| crystal | symmetry | theory | remark | result | experiment |
|---|---|---|---|---|---|
| monoclinic Ca₂TaMoO₆ | P2₁/c | r2SCAN | - | largest atomic moment 1.57 μB; magnetisation 0.00 T; lead of parallel spins over the best other order -41 meV per magnetic atom | - |
| monoclinic MnRuSn | C2/m | r2SCAN | the magnetic order is undecided | largest atomic moment 3.93 μB; magnetisation 0.54 T; size of the spin polarisation at Fermi level 17 %; lead of parallel spins over the best other order -7 meV per magnetic atom | - |
| orthorhombic GdTeCl | Pmmn | r2SCAN | - | largest atomic moment 6.96 μB; magnetisation 0.00 T; lead of parallel spins over the best other order -5 meV per magnetic atom | - |
| FeCo5Al4 | R-3m | r2SCAN | - | largest atomic moment 3.01 μB; magnetisation 0.00 T; size of the spin polarisation at Fermi level 0.00 %; lead of parallel spins over the best other order -4 meV per magnetic atom | - |
| tetragonal Co₂ZnSi | P4/mmm | r2SCAN | - | largest atomic moment 0.62 μB; magnetisation 0.00 T; size of the spin polarisation at Fermi level 0.00 %; lead of parallel spins over the best other order -13 meV per magnetic atom | - |
| C15 ZrFe₂ | - | r2SCAN | - | largest atomic moment 2.51 μB; magnetisation 0.93 T; size of the spin polarisation at Fermi level 11 %; lead of parallel spins over the best other order 151 meV per magnetic atom | ordered moment = 2.11 μB (for Fe, leaving out a diffuse negative magnetisation, at 4.2 K, by polarised neutron diffraction, on a single crystal), saturation moment per atom = 1.153 μB (single crystal, 4.2 K, saturation magnetization) |
| orthorhombic Zn₂CoV₂O₈ | Cmce | r²SCAN+U | the magnetic order is undecided | largest atomic moment 2.59 μB; magnetisation 0.24 T; lead of parallel spins over the best other order 0.0 meV per magnetic atom | - |
| cubic Th₆Mn₂₃ | Fm3̄m | r2SCAN | - | largest atomic moment 3.82 μB; magnetisation 0.65 T; size of the spin polarisation at Fermi level 2 %; lead of parallel spins over the best other order -238 meV per magnetic atom | - |
| rhombohedral HoMg₂Co₉ | R3̄m | r2SCAN | 4f moments left out | largest atomic moment 1.82 μB; magnetisation 1.03 T; size of the spin polarisation at Fermi level 55 %; lead of parallel spins over the best other order 88 meV per magnetic atom | - |
| hexagonal Mn₂Ge | P6₃/mmc | r2SCAN | - | largest atomic moment 3.69 μB; magnetisation 0.00 T; size of the spin polarisation at Fermi level 0.00 %; lead of parallel spins over the best other order -58 meV per magnetic atom | - |
| monoclinic BaGdCl₅ | C2/c | r2SCAN | the magnetic order is undecided | largest atomic moment 6.97 μB; magnetisation 0.45 T; lead of parallel spins over the best other order 0.0 meV per magnetic atom | - |
| rhombohedral NiGeF₆ | R3̄ | r2SCAN | - | largest atomic moment 1.74 μB; magnetisation 0.00 T; lead of parallel spins over the best other order -1 meV per magnetic atom | - |
| orthorhombic LiGdSn₂ | Cmcm | r2SCAN | - | largest atomic moment 7.17 μB; magnetisation 0.00 T; size of the spin polarisation at Fermi level 0.00 %; lead of parallel spins over the best other order -15 meV per magnetic atom | - |
| Bi2RuO6 | P42/mnm | r2SCAN | - | largest atomic moment 1.20 μB; magnetisation 0.00 T; size of the spin polarisation at Fermi level 0.00 %; lead of parallel spins over the best other order -14 meV per magnetic atom | - |
| tetragonal Co₃B | I4̄ | r2SCAN | - | largest atomic moment 1.77 μB; magnetisation 1.43 T; size of the spin polarisation at Fermi level 61 %; lead of parallel spins over the best other order 80 meV per magnetic atom | Co3B (Fe3C type, Pnma): saturation moment per atom = 0.84 μB (bulk magnetic measurements); Co3B (Pnma): ordered moment = 1.116 μB (for Co, saturation magnetization) |
| orthorhombic Dy₃Ga₄ | Immm | r2SCAN | 4f moments left out; the magnetic order is undecided | largest atomic moment 0.11 μB; magnetisation 0.05 T; size of the spin polarisation at Fermi level 28 % | - |